First-principles data

We ran PBEsol on YSc2InN4 (P4mm) and found that its lowest ω_opt(Γ) (< 0 if imaginary) is 107.7 1/cm.

We ran HSE06 on PdAg4Sn (C2/m) and found that its bulk modulus K is 98 GPa.

When Ga2AlBAs4 (P3m1) (same cell size and shape as Ga2AlBP4) is calculated with HSE06, the calculated minimum vertical band gap is 0.907 eV.

We ran SevenNet-l3i5 (machine-learned potential) on Nb6RhAu (Pm-3) and found that its bulk modulus K is 199 GPa.

When Ga4PN2Sb (R3m) is calculated with PET-OMAD-S (machine-learned potential), the C11 is 127.7 GPa, the C12 is 70.56 GPa, the C13 is 36.12 GPa, the C33 is 143.9 GPa and the C44 is -18.63 GPa.

When Mn2Ni3Cu (P4/mmm) is calculated with PBEsol, the heat of formation is -0.1 eV/atom.

When stannite Ag2CoSnS4 (biaxial ε∥ = -1.6%, (100) plane) is calculated with HISS, the largest local magnetic moment (spin contribution) is 2.642 μB, the energy relative to the unstrained structure is 1.995 meV atom⁻¹ and the avg. in-plane stress (+ = tension) is -0.883 GPa.

When ordered PdSeI0.5Br1.5 (Pm) is calculated with HISS+SOC, the calculated minimum vertical band gap is 0.853 eV.

When RhPt (I41/amd) is calculated with r2SCAN, the mean density of states in a window of roughly ±0.2 eV centred on EF is 1.656 states/eV per atom and the ⟨vF⟩ is 3.796 10⁵ m/s.

We ran PBEsol on ordered In0.6Al0.4N (Imm2) and found that its V/N is 13 Å³/atom.

When LaSc2AlN4 (Pmmm) is calculated with TASK, the calculated bandgap energy is 0.3 eV.

We ran r2SCAN on IrGe2 (Fm-3m) and found that its room-temperature resistivity is 22 uOhm cm.

When CaAgGaAl2 (I4mm) is calculated with WC, the calculated bandgap energy is 0.0 eV.

When MgSi (Pnma) is calculated with r2SCAN, the a-axis lattice constant is 8.032 Å, the b lattice parameter is 3.602 Å, the lattice constant c is 5.196 Å, the ρ_calc is 2.315 g/cc and the mean nearest-neighbor separation is 2.538 Å.

When CaMg2Cu4 (I4/mmm) is calculated with HSE06, the calculated bandgap energy is 0.0 eV.

When Ba2Ag5BiSe5S (Cm) is calculated with r2SCAN, the lowest ω_opt(Γ) (< 0 if imaginary) is -34.80 1/cm, the orientationally averaged electronic relative permittivity εr,∞ is 8.608 and the long-wavelength refractive index n∞ averaged over polarisation directions is 2.934.

We ran LDA on Hg6S3SeTe2 (C2/m) (same cell size and shape as Pb6S3SeTe2) (remark: doubtful: a control may not isolate what it is meant to, or may not be quite as described) and found that its mean density of states in a window of roughly ±0.4 eV centred on EF is 0.326 states/eV per atom.

When ordered In0.25Ga0.5Al0.25Sb (I-4) is calculated with PET-OMat-S+D3(BJ) (machine-learned potential), the V/N is 30 Å³/atom.

We ran HSE06 on La2AuSi (Pmmm) and found that its mean density of states in a window of roughly ±0.2 eV centred on EF is 0.457 states/eV per atom, its ⟨vF⟩ is 5.064 10⁵ m/s, its Hill-averaged shear modulus GH is 18.64 GPa, its Hill Young's modulus EH is 51.06 GPa, its ν (Hill average) is 0.370 and its longitudinal sound velocity vl (polycrystalline) is 3.362 km s⁻¹.

We ran r2SCAN on NbAl (Fd-3m) and found that its ρ_calc is 5.987 g/cc, its mean nearest-neighbor separation is 2.785 Å, its a-axis lattice constant is 6.431 Å and its average Nb-site bond length (8 nearest neighbors) is 2.785 Å.

When TiTaCu2 (Pmmm) is calculated with LDA, the mean density of states in a window of roughly ±0.2 eV centred on EF is 0.876 states/eV per atom and the ⟨vF⟩ is 4.196 10⁵ m/s.

We ran r2SCAN on In3Ga3Al2N8 (R3m) and found that its ρ_calc is 5.901 g/cc, its mean nearest-neighbor separation is 1.964 Å, its a-axis lattice constant is 3.282 Å, its lattice constant c is 65.12 Å and its average N-site bond length (4 nearest neighbors) is 2.022 Å.

When Ni2PdSn (P4/mmm) is calculated with r2SCAN (remark: doubtful: the average over energy may be far from the value at the Fermi level itself, and can even change the other way), the mean density of states in a window of roughly ±0.4 eV centred on EF is 0.719 states/eV per atom.

We ran PBEsol on KIn2ClBr2 (I4/mmm) and found that its Debye temperature ΘD from the average sound velocity is 139.2 K.

When ZrSn3S8 (R-3m) is calculated with HSE06, the calculated minimum vertical band gap is 1.674 eV.

When calcite-type ScBO3 is calculated with PET-OMAD-S (machine-learned potential), the bulk modulus K is 167 GPa. In experiments on it, the bulk modulus is 166 GPa (synchrotron powder XRD in a diamond anvil cell at room temperature).

We ran rVV10 on BiSb3S4Te2 (Cm) (uniaxial strain ∥ [010]: +2%) and found that its calculated minimum vertical band gap is 0.531 eV.

We ran AM05 on ordered Al0.5In0.5P0.5As0.25Sb0.25 (P1) and found that its V/N is 25 Å³/atom.

When Pb2SnSSe2 (Imm2) is calculated with HSE12, the calculated bandgap energy is 0.5 eV.

We ran HSE06 on Ba2TlSbO6 (I4/m) and found that its heat of formation is -1.9 eV/atom.

When Zr6Ta3IrRh2 (Cmmm) is calculated with LDA (remark: doubtful: it includes the strain energy of another functional's geometry), the excess enthalpy over a mechanical mixture of P4/mmm Zr2TaRh and P4/mmm Zr2TaIr is -4.121 meV atom⁻¹.

We ran PET-MAD-S 1.6 (machine-learned potential) on KRbH2F4 (I422) and found that its bulk modulus K is 31 GPa.